First-principles data

B20 CoSi, (001) face, 8.8 Å thick film
functional: rSCAN
vacuum work function: 4.58 eV
experiment: CoSi (P213): work function 4.87 eV (polycrystal)

FePt2Ni (space group Pmmm), (110) face, 6.5 Å thick film
functional: PBEsol
mean nearest-neighbour distance: 2.579 Å
vertical distance between the film's topmost and bottommost nuclei: 4.258 Å
minimum interatomic distance: 2.561 Å

BaSr3 (space group Fm-3m), neutral Ba self-interstitial (Ba_i), 32-atom supercell, Ba-rich conditions
functional: r²SCAN+SOC
remark: doubtful: it includes the strain energy of another functional's geometry
energy of formation: 1.34 eV

CoNi2Si6 (space group Immm), (100) surface, 7.5 Å film
functional: LDA
vacuum work function: 5.14 eV

R8 Ge (space group R-3), (11-20) face, 12.3-Å-thick slab passivated with hydrogen
functional: PBE
calculated smallest direct gap: 0.558 eV

CdZnSeTe (space group Cm)
functional: RPBE
calculated width of the largest electronic gap close to E_F: 0.340 eV
calculated energy gap between occupied and unoccupied states: 0.340 eV

lacunar spinel V4GaS8 (space group F-43m), (001) face, 4.9 Å thick film
functional: r²SCAN
remark: doubtful
valence band maximum below the vacuum level: 5.46 eV

NiAs-type NiS
functional: SevenNet-l3i5 (machine-learned potential)
atomic volume: 13.3 Å³ per atom
experiment: volume 13.60 Å³/atom (diffraction)

KLaRu2O6 (space group Amm2), Ta substituting for Ru (Ta_Ru), site fraction 1/6
functional: PBE
remark: doubtful
net μ_spin per cell: 0.009 Bohr magnetons
highest spin magnetic moment among all atomic sites: 0.006 Bohr magnetons

Cr (space group Im-3m), Ti substituting for Cr, 3.12% Ti
functional: PBE
average DOS within approximately ±0.4 eV of the Fermi level: 0.720 states/eV per atom

B2 LaMg (space group Pm-3m)
functional: PBE
atomic volume: 31.2 Å³ per atom
experiment: volume 31.05 Å³/atom (diffraction)

Ba3NBi (space group Pm-3m)
functional: PBE+D4
formation energy from the elements: -0.80 eV/atom

Pt3S2Se4 (space group P3m1)
functional: r²SCAN+D3(BJ)
a: 3.670 Å
c: 15.54 Å

Ge7Si3 (space group R3m), Mn substituting for Si (Mn_Si) (site 2 of 3), 11.1% Mn doping
functional: PBE
remark: doubtful: the moment doesn't fit the electron count, so bands are partly filled on this k-mesh
net μ_spin per cell: 3.444 Bohr magnetons
highest spin magnetic moment among all atomic sites: 3.231 Bohr magnetons

Al4Hf3C6 (space group R-3m), neutral Al antisite on the Hf site (Al_Hf) (site 2 of 2), 52-atom supercell, referenced to the pure elements
functional: MACE-MPA-0 (machine-learned potential)
energy of formation: 3.65 eV

SiP, neutral Si antisite on the P site (Si_P) (site 3 of 3) in a sheet, 36-atom simulation cell
functional: HSE06@PBE
remark: doubtful
calculated width of the largest electronic gap close to E_F: 1.032 eV